Computed values

Formula  Symmetry  Case  experiment  Method  Remark  Result
Cu5Mn  Amm2  -  -  DFT-PBEsol  not the ground state  volume 11.6 Å³ per atom
IrAlTa3Zr3  R3  (1,1) superlattice  -  vdW-DF-cx  doubtful: it includes the strain energy of another functional's geometry  energy of formation -0.30 eV per atom
CuNiLaNaAs2  P-6m2  (2,2) superlattice  -  SevenNet-l3i5 (machine-learned potential)  -  elastic constant C44 20.72 GPa; Poisson's ratio (Hill average) 0.275; longitudinal speed of sound in a polycrystal 3.588 km/s; transverse speed of sound in a polycrystal 1.998 km/s; elastic Debye temperature 242.6 K
CdHgS2  R-3m  -  -  DFT-r2SCAN  -  density 7.557 g/cm³; mean distance to the nearest neighbour 2.737 Å; lattice constant a 3.885 Å; lattice constant c 19.02 Å; mean distance from S to its 6 nearest neighbours 2.747 Å
Ca2SiGeO6  Fm-3m  (1,1) superlattice  -  DFT-r2SCAN  -  volume 9.7 Å³ per atom
SnHgSrBa  P4/mmm  (2,2) superlattice  -  DFT-r2SCAN  -  density 6.460 g/cm³; mean distance to the nearest neighbour 3.528 Å; lattice constant a 5.817 Å; lattice constant c 16.54 Å; mean distance from Sr to its 8 nearest neighbours 3.492 Å; mean distance from Ba to its 8 nearest neighbours 3.648 Å
Al2CuLiS4  I-4  -  -  DFT-HSE06  -  density 2.748 g/cm³; mean distance to the nearest neighbour 2.287 Å; lattice constant a 5.424 Å; lattice constant c 10.38 Å; mean distance from S to its 4 nearest neighbours 2.317 Å
Mg2PN3  Cmc21  -  optical gap 5.0 eV (at an unstated temperature, by diffuse reflectance spectroscopy)  DFT-HSE06  -  computed band gap 5.13 eV
Al2Zr6BC  R-3m  (2,2) superlattice  -  PET-OMat-S (machine-learned potential)  -  volume 19.1 Å³ per atom
Cu4Ge2Se3S3  Pmm2  (1,1) superlattice  -  DFT-r2SCAN  -  density 5.096 g/cm³; mean distance to the nearest neighbour 2.299 Å; lattice constant a 3.869 Å; lattice constant b 11.40 Å; lattice constant c 5.413 Å; mean distance from Se to its 4 nearest neighbours 2.414 Å
GaCo2BaAs  Cmme  (2,2) superlattice  -  DFT-r2SCAN  doubtful: it includes the strain energy of another functional's geometry  energy of formation -0.39 eV per atom
AlCu2  Pnma  -  -  DFT-PBEsol  -  lattice constant a 5.139 Å; lattice constant b 3.733 Å; lattice constant c 7.699 Å; density 6.928 g/cm³; mean distance to the nearest neighbour 2.541 Å; mean distance from Al to its 12 nearest neighbours 2.601 Å
SiGeO4  I-4  3 + 3 superlattice  -  DFT-PBEsol  -  volume 15.5 Å³ per atom
ZnMg3Se4  P-43m  -  -  PET-MAD-S 1.6 (machine-learned potential)  -  shear modulus (Hill average) 20.16 GPa; Young's modulus (Hill average) 53.41 GPa; elastic constant C11 66.80 GPa; elastic constant C12 42.78 GPa; elastic constant C44 28.52 GPa; highest zone-centre vibration of the computed cell 312.1 cm⁻¹
FeMn  Cmcm  -  -  DFT-PBEsol  -  density of states within about 0.4 eV of the Fermi level 1.348 states/eV per atom
Pt3RuZn  P2/m  (1,1) superlattice  -  DFT-r2SCAN  -  volume 14.7 Å³ per atom